DFT results

## BaSrPCl (R3m, no. 160)
r2SCAN results
static dielectric constant ε_0: 13.2

## Na2AcBiSe4 (P2/m, no. 10)
HSE06 results
lattice constant a: 7.475 angstrom
b: 4.353 angstrom
cell length c: 7.518 angstrom
density: 5.751 g/cc
average distance from each atom to its closest neighbor: 3.016 angstrom
β (conventional cell): 109.6 °

## ordered In0.5Ga0.5Sb (P2/m, no. 10)
PBEsol results
theoretical E_gap: 0.00 eV
expt.: In0.5Ga0.5Sb (alloy, F-43m): band gap = 0.43 eV

## W4Cu (I4/m)
PBEsol results
volume per atom: 15.0 A^3/atom

## ordered Si0.25Ge0.75Cl2 (Pm, no. 6)
r2SCAN+D3(BJ) results
hole effective mass (harmonic mean over directions): 0.568 m_e
maximum zone-centre vibrational frequency of the computational cell: 598.7 cm⁻¹
energy relative to the composition-weighted average of SiCl2 and GeCl2 in their Pnma forms: 0.855 meV/atom

## Sc3Au2Cu (P4/mmm, no. 123)
SevenNet-0 (machine-learned potential) results
volume per atom: 19.0 A^3/atom

## LaCu2SiAs (I4mm, no. 107)
PBEsol results
E_form: -0.65 eV/atom

## KBaSb (F-43m, no. 216)
PET-OMat-S (machine-learned potential) results
E_form: -0.77 eV/atom

## Pb4O2F2IBr (Cmm2, no. 35)
MS1 results
average electron effective mass: 0.34 m_e

## InAuAs2 (P2/m, no. 10)
optB88-vdW results
volume per atom: 23.7 A^3/atom

## W3N (P6322)
PET-OMat-S (machine-learned potential) results
remark: without LO-TO splitting
highest Γ-point phonon frequency: 557 cm⁻¹

## Mo3S5Se (Cm, no. 8)
r2SCAN+rVV10 results
mean Mo-site bond distance (CN = 6): 2.452 angstrom

## SrMgZn5 (I-4m2, no. 119)
r2SCAN+D4 results
average DOS within approximately ±0.2 eV of the Fermi level: 0.253 states/eV per atom

## Pb4SSe2Te (R3m, no. 160)
AM05 results
volume per atom: 38.4 A^3/atom

## TaNbRu2 (Imma)
HSE06 results
E_form: -0.43 eV/atom

## ordered Ga0.2In0.8N (I-4m2, no. 119)
HSE06 results
theoretical minimum vertical band gap: 0.793 eV
hole effective mass (harmonic mean over directions): 0.196 m_e
expt.: Ga0.2In0.8N (alloy, P63mc): band gap = 0.98 eV (film, 10 K, photoluminescence)

## Ag4O3 (I41/amd)
MACE-MPA-0 (machine-learned potential) results
E_form: -0.20 eV/atom

## MgSiF6 (Fm-3m, no. 225)
HSE06 results
Poisson's ratio (Voigt–Reuss–Hill average): 0.266
polycrystalline P-wave velocity: 7.632 km s⁻¹
transverse wave speed c_T in a polycrystalline solid: 4.307 km s⁻¹
Θ_D (elastic): 617.8 K

## chalcopyrite CuGaSe2
r2SCAN results
stiffness matrix element C33: 97.77 GPa
stiffness matrix element C44: 43.92 GPa
Poisson's ratio (Voigt–Reuss–Hill average): 0.299
polycrystalline P-wave velocity: 4.519 km s⁻¹
transverse wave speed c_T in a polycrystalline solid: 2.419 km s⁻¹
Θ_D (elastic): 287.8 K
expt.: Debye temperature = 275 K (chalcopyrite)

## rocksalt CaO
LDA results
average ε_∞: 3.880
mean long-wavelength refractive index: 1.970
optical birefringence (extraordinary minus ordinary): 0.000
expt.: electronic permittivity = 3.28 (NaCl type), refractive index = 1.837 (lime, cubic, at 589 nm)

## MgBeSn2As4 (I-4, no. 82)
r2SCAN results
E_form: -0.32 eV/atom

## BaZrN2 (P4/nmm, no. 129), at a pressure of 12 GPa
PBEsol results
theoretical E_gap: 0.78 eV
expt.: BaZrN2 (P4/nmm) at ambient pressure: band gap = 1.97 eV (polycrystal, optical absorption edge)

## ZrVRu2 (P4/mmm)
PBEsol results
E_form: -0.34 eV/atom

## LaAuS2 (C2/m, no. 12)
v2-sregTM results
average electron effective mass: 0.47 m_e